MACE-MPA-0 (machine-learned potential) gives trigonal La5YO9 (P3m1) (-1.5% isotropic strain within the (11-20) plane) an atomic volume of 15.9 Å³ per atom.
PBE gives SnWO5 (Pm) (at 5 GPa) an atomic volume of 13.2 Å³ per atom.
PBE predicts that cubic ordered Ge2.5Si0.5N4 (F-43m) (under uniaxial strain of +0.5% in the [001] direction) has an atomic volume of 10.0 Å³ per atom.
LDA predicts that 2H-SiC (+1.5% isotropic strain within the (0001) plane) has an atomic volume of 10.5 Å³ per atom. In experiments on unstrained SiC (P63mc), the volume is 10.34 Å³/atom (diffraction).